Simulation summary

Calculations on NiAuAgIn [I-4m2] with HISS (remark: doubtful: differences from other cells or methods may come from unequal k-meshes, smearings or other settings; without LO-TO splitting) yield a highest zone-center phonon frequency of 173 cm⁻¹.
Calculations on AlBN2 [P3m1] (under +4.5% shear between [11-20] and [1-100]) with SCAN+rVV10 yield an energy relative to the unstrained cell of 6.835 meV/atom and a shear stress of 5.671 GPa.
With DFT-r2SCAN, we obtain for AlSn2GeC3N [Pm] a formation energy of 0.18 eV per atom.
With rVV10, we obtain for ordered ReSe1.5Te0.5 [P-6m2] (remark: without LO-TO splitting) a highest zone-center phonon frequency of 243 cm⁻¹.
Calculations on GaCo2Sc3 [P4/mmm] ([001] axis strained by -3.6%, remaining dimensions unchanged) with DFT-r2SCAN (remark: without LO-TO splitting) yield a highest zone-center phonon frequency of 299 cm⁻¹.
With DFT (LDA), we obtain for SnCaSe2 [R-3m] a bulk modulus of 58 GPa.
With DFT-r2SCAN, we obtain for Pt2Sr2Si3Ge3 [C2] a formation energy of -0.67 eV per atom.
Calculations on CdLiCsO2 [C2/m] with DFT-HSE06 (remark: doubtful) yield a hole mass (harmonic mean over directions) of 2.174 m_e.
Calculations on CsKRbLaI6 [R3] with DFT-r2SCAN yield a highest zone-centre vibration of the computed cell of 131.3 cm⁻¹ and an energy of mixing from CsRb2LaI6 and CsK2LaI6 in the R3 structure of -1.240 meV/atom.
With DFT-PBEsol, we obtain for CdBe4S5 [I-4m2] a volume of 16.0 Å³ per atom.
Calculations on AlGa2BP4 [Amm2] (uniaxial strain ε = -4.5% along [010]) with r2SCAN+D4 yield a lowest optical phonon at the zone centre (negative if imaginary) of 82.25 cm⁻¹.
Calculations on CdSbO2Cl [P21/m] with r2SCAN+D4 yield a formation energy of -1.46 eV per atom.
Calculations on Ta2O5 [Cmmm] (started as Cmmm) with r2SCAN0 yield a calculated band gap of 4.69 eV. As measured, Ta2O5 (orthorhombic) has a band gap of 4.1 eV.
Calculations on AgK3Br2 [I4/mmm] with DFT-PBEsol yield a formation energy of -1.11 eV per atom.
Calculations on Hf2CSb [R-3m] with WC (remark: doubtful: it includes the strain energy of another functional's geometry) yield a formation energy of -0.76 eV per atom.
With PET-OMAD-S+D3(BJ) (machine-learned potential), we obtain for W2Mo2S7Se [P3m1] (-0.75% biaxial strain in the (0001) plane) (remark: without LO-TO splitting) a highest zone-center phonon frequency of 471 cm⁻¹.
Calculations on Sn3Ge8Pb [P3m1] (biaxially strained by -2.25% in the (11-20) plane) with sX-LDA yield a calculated band gap of 0.00 eV.
With WC, we obtain for Sn2NiPd [P4/mmm] a density of states within about 0.2 eV of the Fermi level of 0.519 states/eV per atom and a mean Fermi velocity of 6.265 10⁵ m/s.
Calculations on B35 iron monogermanide (uniaxial strain ε = -2.4% along [1-100]) with DFT-PBEsol (remark: without LO-TO splitting) yield a highest zone-center phonon frequency of 356 cm⁻¹. Experimentally, unstrained FeGe (cubic B20, P213) has a highest zone-centre phonon of 290 cm⁻¹ (single crystal, far-infrared reflectivity).
Calculations on disodium acetylide (NaC) [Immm] with PBE0 yield a calculated smallest direct gap of 5.560 eV.
Calculations on black P [Cmce] (+4.5% shear strain between [100] and [001]) with optPBE-vdW (remark: without LO-TO splitting) yield a highest zone-center phonon frequency of 454 cm⁻¹. When unstrained P (orthorhombic A17 black phosphorus, Cmce) is measured, the highest zone-centre phonon is 467 cm⁻¹ (Raman).
With DFT-HSE06, we obtain for HgMoN2 [P63mc] a volume of 12.1 Å³ per atom.
With TASK, we obtain for In2B3P5 [Imm2] (on the lattice of Ga2B3P5) a density of states within about 0.2 eV of the Fermi level of 0.041 states/eV per atom.
With r2SCAN+D3(BJ), we obtain for Mo2TiWS8 [P-6m2] a volume of 18.2 Å³ per atom.
With DFT-PBEsol, we obtain for GaRuMg [Pmmm] a Poisson's ratio (Hill average) of 0.290, a longitudinal speed of sound in a polycrystal of 5.445 km/s, a transverse speed of sound in a polycrystal of 2.961 km/s and an elastic Debye temperature of 375.7 K.
Calculations on GaAgZr4 [I422] (uniaxial strain ε = -2.4% along [100]) with DFT-PBEsol yield a calculated band gap of 0.00 eV.
With DFT-HSE06, we obtain for rhombohedral elemental bismuth (biaxially strained by +0.8% in the (11-20) plane) a calculated band gap of 0.00 eV. Measurements on unstrained Bi (R-3m) find a smallest direct gap of 0.01 eV (0 K, L-point gap of a semimetal, indirect band overlap).
With CAM-B3LYP, we obtain for Sr2LiNSe [P4/mmm] a calculated band gap of 4.00 eV.
With DFT (LDA), we obtain for Cd2AgSc [Fm-3m] (fixed ScAgZn2 cell) a density of states within about 0.2 eV of the Fermi level of 0.334 states/eV per atom and a mean Fermi velocity of 6.229 10⁵ m/s.
Calculations on Sc4Zr2In2ON [I4/mmm] with rMS-RPBEl yield a density of states within about 0.2 eV of the Fermi level of 0.704 states/eV per atom.
Calculations on AlRu [P4/mmm] with DFT-HSE06 yield a calculated band gap of 0.00 eV. Experiment gives AlRu (Pm-3m) a band gap of 0 eV (metallic, no gap).
With PBE0, we obtain for Hg2Zn3S5 [R3m] a lowest optical phonon at the zone centre (negative if imaginary) of 25.24 cm⁻¹.